Simulation summary

With DFT-PBE, we obtain for Al2SiO5 in C2/c a shear elastic modulus of 138 GPa and a modulus of elasticity in tension of 345 GPa. Experiment gives Al2SiO5 (sillimanite, Pnma) a shear modulus of 92.86 GPa (single crystal, isotropic average) and a Young's modulus of 235.9 GPa.
With DFT-r2SCAN, we obtain for Sr2Mn2NiSb4 in P4mm a magnetic energy difference ΔE = E_other − E_FM (lowest-energy other order) of -234 meV per magnetic atom.
Calculations on CrRh6ZnC in F-43m with DFT-PBE yield a mass density of 10.37 g cm⁻³, a signed distance to the hull of all other phases (positive above) of 54 meV atom⁻¹, a cohesive energy E_c of 5.36 eV per atom and a DOS at E_F of 0.83 per eV per atom.
With HSEsol, we obtain for CsBaBr3 in P21/m a calculated electronic band gap of 5.3 eV.
With DFT-r2SCAN, we obtain for CaZrN2 in R-3m a net magnetization of 0.0 μ_B/atom.
Calculations on SbNS2Cl6 in Immm with rev-vdW-DF2 yield an atomic volume of 26 Å³ per atom. In experiments on SbNS2Cl6 (Immm), the volume is 26.22 Å³/atom (diffraction).
Calculations on Ra4Bi2O in I4/mmm with DFT-HSE06 yield a formation enthalpy of -1.4 eV per atom.
Calculations on YNb4N5 in R-3m with DFT-r2SCAN yield an atomic volume of 11 Å³ per atom.
With r²SCAN+U, we obtain for BiMnO3 in R-3 a formation enthalpy of -1.7 eV per atom.
Calculations on Ca2VO4 in I4/mmm with r²SCAN+U yield a maximum on-site magnetic moment of 0.75 Bohr magnetons, a saturation magnetisation μ_0M_s of 0.00 T and a magnetic energy difference ΔE = E_other − E_FM (lowest-energy other order) of -78 meV per magnetic atom.
Calculations on P2BrCl7 in Cm with r²SCAN+D4 yield a formation enthalpy of -0.7 eV per atom.
Calculations on epsilon-iron oxyhydroxide in Pmn2_1 with DFT-HSE06 yield a net magnetization of 0.0 μ_B/atom.
Calculations on La6N2TeI2 in C2/m with r²SCAN+rVV10 yield a net magnetization of 0.0 μ_B/atom.
With DFT-r2SCAN, we obtain for LuScO3 (lutetium scandate) in R3c a formation enthalpy of -3.8 eV per atom.
With DFT-r2SCAN, we obtain for Ca2PtRhO6 in P2_1/c a net magnetization of 0.0 μ_B/atom.
With DFT-r2SCAN, we obtain for KLi4Br5 in I-4 a calculated electronic band gap of 5.3 eV.
With DFT-r2SCAN, we obtain for Sc2Nb3Si4 in Pnma a formation enthalpy of -0.9 eV per atom.
Calculations on Ga2TiI6 in P2_1/c with r²SCAN+D4 yield a net magnetization of 0.0 μ_B/atom.
Calculations on Sr2LaInS4 in P4/nmm with DFT-r2SCAN yield a formation enthalpy of -2.0 eV per atom.
Calculations on ZrCu3Be2 in P6/mmm with DFT-r2SCAN yield a formation enthalpy of -0.2 eV per atom.
With DFT-r2SCAN, we obtain for Ba6Pa2O11 in P1 (no spin) a mass density of 6.33 g cm⁻³ and a cohesive energy E_c of 6.24 eV per atom.
Calculations on Fe3O4 in Cmcm with DFT-r2SCAN yield a formation enthalpy of -1.5 eV per atom. Measurements on Fe3O4 (Fd-3m) find a formation enthalpy of -1118.4 kJ/mol.
Calculations on ErCoB4 in Pbam with DFT-r2SCAN yield a mass density of 8.08 g cm⁻³, a signed distance to the hull of all other phases (positive above) of -51 meV atom⁻¹ and a DOS at E_F of 0.29 per eV per atom.
Calculations on chalcopyrite CuGaS2 in I-42d with DFT-HSE06 yield a net magnetization of 0.0 μ_B/atom.
Calculations on SrSiO3 in P-1 with diffusion Monte Carlo on cohesion (with LDA's fixed nodes, against r²SCAN) yield a ΔE_coh (DMC − DFT) of -0.03 eV per atom.
Calculations on Al2SiCN2 in R3m with DFT-r2SCAN yield an atomic volume of 10 Å³ per atom.
With DFT-PBE, we obtain for La4PtO5 in P-3m1 a calculated electronic band gap of 1.7 eV.
Calculations on hexagonal vanadium diboride (no spin) with DFT-r2SCAN yield a mass density of 5.18 g cm⁻³, a cohesive energy E_c of 6.46 eV per atom and a DOS at E_F of 0.39 per eV per atom. As measured, VB2 (P6/mmm) has a cohesive energy of 438.2 kcal/mol (derived from the formation enthalpy). As measured, VB2 (hexagonal, P6/mmm) has a density of 5.1 g/cm³ (X-ray).
Calculations on 3R-zirconium dichloride with derived from diffusion Monte Carlo on cohesion (with LDA's fixed nodes, against r²SCAN+rVV10) yield a cohesive-energy reduction from diffusion quantum Monte Carlo of 0.08 eV per atom.
Calculations on Li6NbPS8 in P-42m with DFT-HSE06 yield a calculated electronic band gap of 3.1 eV.
Calculations on GeMo2Si3N8 in P3m1 with DFT-r2SCAN yield an atomic volume of 11 Å³ per atom.
Calculations on K7Mn7Sb3O18 in P-1 with r²SCAN+U yield a formation enthalpy of -1.9 eV per atom.